Simulation summary

LAK gives Co3Pd (space group #44) (alternating spin-up and spin-down (100) planes) (remark: doubtful: it includes the strain energy of another functional's geometry) a total energy with respect to the ferromagnetically initialised solution of 294.7 meV per Co atom.
DFT-LDA predicts that ordered Ba0.5Sr0.5ZrO3 (space group #25) (+3% [001] uniaxial strain) has an electron effective mass m* of 0.58 m_e.
DFT-LDA predicts that PrRu3C2 (space group #191) (remark: doubtful) has a DOS within ~0.2 eV of EF of 1.480 states/eV per atom.
PBE+D3 gives cadmium(II) chloride (CdCl2) (space group #166) ((0001) plane strained biaxially by +1%) a volume of 25.6 Å³ per atom. Experiment gives unstrained CdCl2 (R-3m) a volume of 24.94 Å³/atom (diffraction).
r²SCAN predicts that ordered HgSe0.5Te0.5 (space group #160) (constrained to the Cd2SeTe lattice) has an average nearest-neighbor distance ⟨dNN⟩ of 2.704 angstrom and an average distance from the Hg site to its 4 nearest neighbors of 2.750 angstrom.
PBE+D3(BJ) predicts that MgZn4S5 (space group R3m) has an electron effective mass m* of 0.18 m_e.
GGA-PBEsol gives AgIn (space group #187) ((0001) plane strained biaxially by +4.5%) a perpendicular strain ε⊥ along the (0001) normal of -4.060 %.
MS2 gives Ga3Al3As2Sb4 (space group Cm) an electron effective mass m* of 0.15 m_e.
GGA-PBEsol gives TiNbCo4 (space group #216) ((111) plane strained biaxially by +1.2%) a computed VBM–CBM gap of 0.00 eV.
GGA-PBE predicts that a 2D slab of germanium monoselenide (GeSe) (-0.5% equibiaxial in-plane strain) has a ΔE vs. the undeformed cell of 0.564 meV atom⁻¹ and a mean in-plane 2D stress (positive = tensile) of -0.215 N/m.
vdW-DF2 predicts that Li2AgAl (space group #225) has a compression modulus of 39 GPa.
DFT-LDA gives B2 cobalt aluminide (space group #221) a stiffness matrix element C44 of 158.7 GPa, a Poisson's ratio (Voigt–Reuss–Hill average) of 0.254, a polycrystalline longitudinal sound velocity of 7.585 km s⁻¹, a polycrystalline shear wave velocity of 4.355 km s⁻¹ and a θD^el of 648.1 K. As measured, CoAl (Pm-3m) has a Debye temperature of 630 K (calorimetric, adiabatic low-temperature calorimetry).
PET-OMat-S (machine-learned potential) predicts that BaLaNi2S6 (space group #225) has an E_f of -0.93 eV per atom.
HSE06@PBE predicts that ordered Al0.75In0.25As (space group #215) has a computed minimum vertical band gap of 2.074 eV.
rVV10 predicts that WSeTe (space group #186) has a crystallographic density Dx of 9.070 g/cm^3, an average nearest-neighbor distance ⟨dNN⟩ of 2.646 angstrom, an a-axis length of 3.472 angstrom, a unit-cell parameter c of 13.69 angstrom and an average distance from the W site to its 6 nearest neighbors of 2.674 angstrom.
r²SCAN+rVV10 gives GeTi3O8 (space group #71) a computed VBM–CBM gap of 1.87 eV.